Calculated properties

With r2SCAN+rVV10, we obtain for Cs2LiScAs2 in P-4m2 a bulk modulus B_0 of 26 GPa.

Measurements on ZrVSi (P4/nmm) find a volume of 16.41 Å³/atom (diffraction). With DFT-PBEsol, we obtain for ZrVSi in P4/nmm a volume of 15.9 Å3/atom.